Calculated properties

Crystal; Symmetry; System; experimental value; Theory; Remark; Result
Ta5Nb5Mn2; Pmm2; Pmm2 order with 52% unlike pairs; -; PBEsol; -; V/N 16.4 A^3/atom
Pt7Al; Fm-3m, #225; +3% uniaxial deformation along [111], cell otherwise fixed; -; SCAN+rVV10; doubtful: the average over energy may be far from the value at the Fermi level itself, and can even change the other way; N(E) within ~0.2 eV of EF 1.032 states/eV per atom
MgHg6Se5Te2; R3m, #160; -; -; PBEsol; -; V/N 30.3 A^3/atom
tetragonal strontium nickel tungstate; -; [001] axis strained uniaxially by -1%; unstrained Sr2NiWO6 (I4/m): band gap = 3.3 eV (powder, UV-vis diffuse reflectance); HSEsol; -; computed bandgap 3.77 eV
Cs2PbTe2; Ibam; -1.2% biaxial strain in the (001) plane; -; r²SCAN; -; V/N 50.8 A^3/atom
Ca2MgAg4Al3; P-4m2, #115; -; -; PET-MAD-S 1.6 (machine-learned potential); -; heat of formation -0.24 eV atom⁻¹
PtSeO4; Cmcm, #63; -; -; CHGNet 0.3.0 (machine-learned potential); doubtful: the cell is unstable against strain in DFT; incompressibility 93 GPa
HfPdCu; I4mm, #107; -; -; r²SCAN; -; "N(E) within ~0.2 eV of EF 0.360 states/eV per atom; mean carrier speed at the Fermi energy 5.349 10⁵ m/s; G_Hill 62.57 GPa; Hill-averaged Young's modulus 166.4 GPa; C11 203.3 GPa; C12 151.8 GPa"